Calculated properties

formula & symmetry & system & method & remark & result & lab value \\
\hline
γ-titanium monohydride & #131 & at 5 GPa & DFT-PBE & - & density of electronic states g(E) within roughly 0.2 eV on either side of the Fermi level 0.572 states/eV per atom; mean Fermi velocity ⟨v_F⟩ 2.496 10⁵ m/s & - \\
orthorhombic PbSnO3 (lead metastannate) & #38 & - & PBE0@PBE & - & calculated minimum direct band gap 4.148 eV & PbSnO3 (Fd-3m): band gap 2.8 eV (powder, UV-vis diffuse reflectance) \\
orthorhombic MgPbSSe & #25 & - & DFT-PBE & - & heat of formation -0.81 eV/atom & - \\
Nb2Se5 & C2/m & - & DFT-r2SCAN & doubtful: it includes the strain energy of another functional's geometry & heat of formation -0.54 eV/atom & - \\
tetragonal LuNi2Si2 & #139 & -1% biaxial strain in the (001) plane & PET-MAD-S 1.6 (machine-learned potential) & without LO-TO splitting & highest-frequency Γ mode without LO–TO splitting 397 1/cm & - \\
rhombohedral AsGePbSb & #160 & - & rev-vdW-DF2 & - & crystal density 7.041 g/cc; mean nearest-neighbour (NN) spacing 2.643 Å; lattice parameter a 3.624 Å; length of lattice vector c 29.65 Å; d_avg (Sb site to first-shell neighbours) 2.730 Å & - \\
tetragonal Au3Cu4InSn4 & #99 & +1.6% biaxial strain in the (001) plane & DFT-PBEsol & - & density of electronic states g(E) within roughly 0.4 eV on either side of the Fermi level 0.338 states/eV per atom & - \\
orthorhombic P2Se5 (phosphorus pentaselenide) & #43 & -1.2% biaxial strain in the (100) plane & PBE+rVV10L & - & conduction-band effective mass 0.54 mₑ & - \\
rock-salt SnS & Fm-3m & - & LAK & - & atomic volume 26.6 A^3/atom & volume 24.39 Å³/atom (diffraction) \\
monoclinic Bi3Pt2Sb & #4 & - & PET-OMAD-S (machine-learned potential) & - & atomic volume 24.6 A^3/atom & - \\
cubic CoHf4Ir3Sb4 & #215 & - & DFT-r2SCAN & - & atomic volume 20.2 A^3/atom & - \\
BAs & - & sheet & HSE06@PBE & - & calculated minimum direct band gap 1.187 eV & - \\